formula	space group	system	lab value	method	remark	result
SrPtO3	Imma	-	-	r2SCAN	-	lattice constant a 5.504 Å; lattice constant b 7.897 Å; lattice constant c 5.760 Å; density 8.775 g/cm³; mean distance to the nearest neighbour 2.110 Å
Zr₃Se₄Te₂	P3m1	-	-	r2SCAN+D3(BJ)	-	density 5.713 g/cm³; mean distance to the nearest neighbour 2.735 Å; lattice constant a 3.846 Å; lattice constant c 19.17 Å; mean distance from the Zr site to its 6 nearest neighbours 2.761 Å
stannite Cu₂CdSnSe₄	-	+4.5% uniaxial deformation along [001]	-	PET-MAD-S 1.6 (machine-learned potential)	-	lowest optical phonon at the zone centre (negative if imaginary) 52.70 cm⁻¹
CaGe2O5	P-1	-	volume 11.35 Å³/atom (diffraction)	r2SCAN	-	volume 11.4 Å³/atom
CaIrO3-type MgGeO₃	-	-1% (100) biaxial strain	unstrained MgGeO3 (C2/c): volume 10.88 Å³/atom (293 K, diffraction)	rigid-ion Morse (force field)	-	volume 9.2 Å³/atom
La₂AlInO₆	P2₁/c	-	-	r2SCAN	-	mean distance from the La site to its 6 nearest neighbours 2.526 Å
MgLa2	P4/mmm	-	-	PBEsol	-	density of states within about 0.4 eV of the Fermi level 1.208 states/eV per atom
InGa₅Sb₆	Pmm2	-	-	LDA	doubtful: it includes the strain energy of another functional's geometry	formation energy -0.11 eV/atom